According to r2SCAN meta-GGA, cubic Sr2NiWO6 (Fm-3m) (remark: doubtful) has an average electron effective mass of 0.81 m_0.
According to DFT (PBE), YSc2GaN4 (#139) has an average electron effective mass of 0.29 m_0.
According to DFT-LDA, Cd2HgF6 (#71) (-2% biaxial strain in the (100) plane) has an average electron effective mass of 0.35 m_0.
At the r2SCAN meta-GGA level, Mg4ZnO5 (C2/m) shows an average electron effective mass of 0.34 m_0.
According to DFT (PBE), 15R-ZnS (-3.6% uniaxial strain along [11-20], other dimensions held) has an average electron effective mass of 0.17 m_0. As measured, unstrained ZnS (F-43m) has an electron mass of 0.2 m_e (infrared cyclotron resonance in pulsed fields).
At the r2SCAN meta-GGA level, anatase HfO2 (#141) (-1% biaxial strain in the (001) plane) shows an average electron effective mass of 0.62 m_0.
According to PBE+D3, BaCaF4 (#166) (+1.5% biaxial strain in the (11-20) plane, other dimensions held) has an average electron effective mass of 0.51 m_0.
According to PBE+D3, CsH2SbO4 (#4) (-1.5% biaxial strain in the (001) plane) has an average electron effective mass of 0.63 m_0.
According to DFT (PBEsol), TaNbO5 (#10) (+2.4% biaxial strain in the (001) plane) has an average electron effective mass of 1.26 m_0.
According to DFT-LDA, orthorhombic MgGeN2 (#33) (-3% biaxial strain in the (001) plane) has an average electron effective mass of 0.28 m_0.
At the DFT (PBEsol) level, AlSc3O6 (#146) shows an average electron effective mass of 2.34 m_0.
According to DFT-LDA, GaAl3P2As2 (Pm) (+1.6% uniaxial strain along [001]) (remark: doubtful) has an average electron effective mass of 0.16 m_0.
At the DFT (PBE) level, Sr2HfZrO6 (P4/mbm) (+2.4% biaxial strain in the (001) plane, other dimensions held) shows an average electron effective mass of 0.65 m_0.
At the DFT-LDA level, MgZnSi2N4 (P21) (-1.5% uniaxial strain along [001]) shows an average electron effective mass of 0.36 m_0.
At the DFT (PBE) level, Ba2TiSnO6 (#123) shows an average electron effective mass of 0.39 m_0.
According to DFT-LDA, MoSSe (#187) (+2% uniaxial strain along [11-20]) has an average electron effective mass of 0.62 m_0.